Computed values

| formula | space group | case | functional | remark | result | experiment |
|---|---|---|---|---|---|---|
| WMoTe₄ | Pmn2₁ | - | optB88-vdW | - | density of states within about 0.4 eV of the Fermi level 0.325 states/eV per atom | - |
| rutile-type MgF₂ | - | ε_biaxial = +1.5%, strain plane (001) | PBE0@PBE | - | calculated widest gap near the Fermi level 9.854 eV; calculated gap between filled and empty levels 9.854 eV | unstrained MgF2 (P42/mnm): band gap = 12.0 eV |
| GeSiO₄ | C222₁ | - | GGA-PBE | - | lattice constant a 7.173 Å; lattice constant b 7.181 Å; lattice constant c 7.111 Å; density 2.987 g/cm³; mean distance to the nearest neighbour 1.656 Å; shortest distance between two atoms 1.635 Å | - |
| WSSe | Cm | - | MACE-MPA-0+D3(BJ) (machine-learned potential) | - | volume 19.0 Å³ per atom | - |
| Si4GeC3 | P-43m | P substituting for Ge, 1 in 4 | r²SCAN | - | lattice constant a 4.635 Å; mean distance from the doped site to its 4 nearest neighbours 2.182 Å; change in volume per atom -1.592 % | - |
| rock-salt TiN | Fm-3m | Sn substituting for Ti, 1 in 16 | MACE-MPA-0 (machine-learned potential) | - | substitution energy 6.27 eV | - |
| ZrNbN₂ | P6̄m2 | - | GGA-PBE | - | density of states within about 0.2 eV of the Fermi level 0.394 states/eV per atom; mean Fermi velocity 4.174 10⁵ m/s | - |
| wurtzite ZnS(112̄0) surface | P6₃mc | film thickness 5.8 Å | PBE+D3(BJ) | doubtful: it includes the strain energy of another functional's geometry | surface energy 0.73 J/m² | - |
| rhombohedral Al4C3 | R-3m | - | SevenNet-l3i5 (machine-learned potential) | - | volume 11.7 Å³ per atom | volume = 11.42 Å³/atom (diffraction) |
| Cd₂ZnSSe₂ | I4̄m2 | - | r²SCAN | - | calculated widest gap near the Fermi level 1.325 eV; calculated gap between filled and empty levels 1.325 eV | - |
| AgAlTe₂ | R3̄m | antimony-for-tellurium substitution (Sb_Te), 1 of 14 replaced | GGA-PBEsol | - | density of states within about 0.4 eV of the Fermi level 0.377 states/eV per atom | - |
| HfTiSe4 | Pc | (010) surface, 19.4 Å film | WC | doubtful: it includes the strain energy of another functional's geometry | surface energy 0.99 J/m² | - |
| In₂Te₃ | R3̄m | - | PBE+D3(BJ) | - | lattice constant a 4.272 Å; lattice constant c 28.19 Å; density 6.848 g/cm³; mean distance to the nearest neighbour 2.942 Å; mean spacing of the layers 9.395 Å | a = 4.27, c = 29.65 Å (tetradymite type, high-pressure phase); In2Te3 (F-43m): density = 5.75 g/cm³ |
| In₂PAs(112̄0) surface | R3m | film thickness 4.3 Å | MACE-MPA-0+D3(BJ) (machine-learned potential) | - | surface energy 0.63 J/m² | - |
| SnC | P63mc | - | r²SCAN | doubtful: it includes the strain energy of another functional's geometry | energy of formation 0.69 eV per atom | - |
| Ge₂SiN₄ | R3m | neutral nitrogen monovacancy (V_N) (site 3 of 4), pure-element reservoirs, 28-atom supercell | GGA-PBE | - | defect formation energy 2.14 eV | - |